compound, space group, experiment, theory, energy of formation [eV/atom]
CaAcRuIr3, R3m, -, PBE, -0.35
Ba3WO3N2, Cc, -, r2SCAN+rVV10, -2.23
NaAgH2S2, P3m1, -, r²SCAN, -0.42
CaPdSn2, Cmcm, -, r²SCAN, -0.69
PbBe2N2, I4/mcm, -, r²SCAN, -0.47
PbLuCuSe2S, Pnma, -, r²SCAN, -1.18
purple plague (AuAl2), Fm-3m, formation enthalpy -30.2 kcal/mol (298 K), PBEsol, -0.45
Cs2AgCeCl6, Fm-3m, -, r2SCAN+rVV10, -2.20
KNaS2O3, P-3m1, -, HSE06, -1.48
LiReIr4Zn2, P-6m2, -, PBE, -0.18
manganese(II) selenide, P63/mmc, "MnSe (Fm-3m): formation enthalpy -156 kJ/mol (give or take 0.054, at 298 K, by Knudsen effusion)", r2SCAN+rVV10, -0.92
erbium aluminate, P63/mmc, -, r²SCAN, -3.59
Sr2Rh2Sn, Immm, -, PBEsol, -0.47
KSrP, P-62m, -, r²SCAN, -0.82
ScCuSn, P63mc, -, r²SCAN, -0.59
ThAl2, P63/mmc, "ThAl2 (P6/mmm): formation enthalpy -140 kJ/mol (298 K, direct synthesis calorimetry)", r²SCAN, -0.46
K3I2, P-3m1, -, PBE, -1.16
Cs2RbCu3P2, R-3m, -, r²SCAN, -0.36
NaLiAu, Pnma, -, PBE, -0.35
Cs2CdTe2, Ibam, -, r2SCAN+rVV10, -1.09
Th4Ge3, Pm-3m, -, r²SCAN, -0.60
Th3OsIr2Sn3, P-62m, -, PBEsol, -0.77
ScH, F-43m, -, r2SCAN+rVV10, -0.49
YAlSe3, C2/m, -, rev-vdW-DF2, -1.35